First-principles data

We ran r²SCANh on Sr₄Sb₂O (I4/mmm) (lattice fixed to that of Sr₄As₂O) and found that its calculated smallest direct gap is 1.795 eV.
We ran GW (G₀W₀@PBE) on GeSi₅ (I4̄m2) (biaxially strained by -2.25% in the (001) plane) and found that its calculated smallest direct gap is 1.240 eV.
When Cd₂HgZnS₄ (P3m1) is calculated with GW (G₀W₀@PBE), the calculated smallest direct gap is 1.206 eV.
We ran PBE0@PBE on BaBrI (P3m1) and found that its calculated smallest direct gap is 5.732 eV. In experiments on BaBrI (Pnma), the optical gap is 5.35 eV (exciton peak in VUV luminescence excitation spectrum).
When Cs2O6IBr (Cm) is calculated with GW (G₀W₀@PBE), the calculated smallest direct gap is 5.200 eV.
When HfSi₇C₈ (P3m1) is calculated with DFT (LDA), the calculated smallest direct gap is 1.200 eV.
We ran PBE0@PBE on GaAlO3 (R3c) (+1.2% biaxial strain in the (0001) plane) and found that its calculated smallest direct gap is 6.204 eV. When GaAlO3 (alloy, R-3c) is measured, the band gap is 6.45 eV (film, XPS energy-loss onset).
We ran HSE06@PBE on ordered Ge₀.₂₅Si₀.₇₅C (Cm) and found that its calculated smallest direct gap is 3.779 eV.
When CuAu-ordered GaAs₀.₅P₀.₅ is calculated with DFT-PBE, the calculated smallest direct gap is 0.749 eV. Experiment gives GaAs0.5P0.5 (alloy, F-43m) a smallest direct gap of 2.04 eV (polycrystal, 1e+17 carriers per cm³, 300 K, electroreflectance).
We ran r²SCAN+D4 on Ga₇As₃Sb₄ (Cm) and found that its calculated smallest direct gap is 0.246 eV.
We ran GFN1-xTB (tight binding) on SiC3 (R3m) (-0.75% biaxial strain in the (0001) plane) and found that its calculated smallest direct gap is 3.128 eV.
When ordered W₀.₇₅Mo₀.₂₅O₃ (P4) (biaxially strained by +1.5% in the (001) plane) is calculated with DFT (LDA) (remark: doubtful: the gap is so narrow that the bands may be crossed or inverted), the calculated smallest direct gap is 0.092 eV.
When Cd₃Te₃O₁₀ (P2₁) is calculated with WC, the calculated smallest direct gap is 2.171 eV.
We ran DFT-PBE on Li₂Ca₂AsSb (P4mm) and found that its calculated smallest direct gap is 0.798 eV.
When InGaAl₂N₄ (Cm) (+2% (001) biaxial strain, out-of-plane dimension fixed) is calculated with HSE06@PBE, the calculated smallest direct gap is 2.720 eV.
When CuAu-ordered AlInAs2 (P-4m2) (+1.6% uniaxial strain along [110]) is calculated with GLLB-SC, the calculated smallest direct gap is 1.419 eV.
When ordered WS₁.₇₅Se₀.₂₅ (P3m1) (+1% (0001) biaxial strain, out-of-plane dimension fixed) is calculated with GFN1-xTB (tight binding), the calculated smallest direct gap is 1.335 eV.
When ScInO₃ (R3c) (biaxially strained by -1% in the (101̄0) plane) is calculated with RPBE, the calculated smallest direct gap is 2.557 eV.
We ran PBE+D3(BJ) on Ga2AlN3 (Cm) (+3% uniaxial strain along [100], other dimensions held) and found that its calculated smallest direct gap is 2.354 eV. Measurements on Ga2AlN3 (alloy, P63mc) find a band gap of 4.09 eV (film, photoluminescence peak).
We ran DFT-PBEsol on CdZnS2 (P3m1) and found that its calculated smallest direct gap is 1.315 eV.
When ScNbO4 (P-4m2) (on the lattice of YNbO4) is calculated with LDA (VWN), the calculated smallest direct gap is 2.053 eV. In the lab, unstrained ScNbO4 (monoclinic wolframite-type, P2/c) shows a band gap of 4.8 eV (powder, UV-vis diffuse reflectance).
When Mg₄As₂O₉ (P3̄) is calculated with DFT-PBEsol, the calculated smallest direct gap is 1.451 eV.
When CdZn3O4 (Cm) (at 8 GPa) is calculated with DFT-r2SCAN, the calculated smallest direct gap is 0.763 eV. As measured, CdZn3O4 (alloy, P63mc) has a band gap of 2.46 eV (film, near-band-edge luminescence).
When cubic SrTiO₃ (Pm3̄m) is calculated with DFT (LDA), the calculated smallest direct gap is 2.143 eV. In experiments on SrTiO3 (Pm-3m), the smallest direct gap is 3.75 eV (cubic perovskite, Γ-Γ).
When cubic PbTiO₃ is calculated with GW (G₀W₀@PBE), the calculated smallest direct gap is 2.850 eV.
When Ba₃ZrTi₂O₉ (Pmm2) is calculated with GLLB-SC, the calculated smallest direct gap is 4.532 eV.
When a sheet of Bi6SSe2Te6 is calculated with DFT-r2SCAN, the calculated smallest direct gap is 1.484 eV.
When ordered Ga₀.₅Al₀.₅N (P3m1) is calculated with GW (G₀W₀@PBE), the calculated smallest direct gap is 4.116 eV.
When NaBiF₂Br₂ (P4mm) is calculated with GW (G₀W₀@PBE), the calculated smallest direct gap is 3.020 eV.
We ran HSE06@PBE on ordered Al₀.₇₅In₀.₂₅As (P4̄3m) (+0.5% [110] uniaxial strain) and found that its calculated smallest direct gap is 1.851 eV.
When 10H-SiC (P3m1) is calculated with AM05, the calculated smallest direct gap is 3.011 eV. When SiC (3C, F-43m) is measured, the smallest direct gap is 6.0 eV (298 K).
We ran GFN1-xTB (tight binding) on Mo₄S₄Se₃Te (P3m1) (remark: doubtful: it relaxed to a cell whose proportions differ from the given one's by over 8%) and found that its calculated smallest direct gap is 0.542 eV.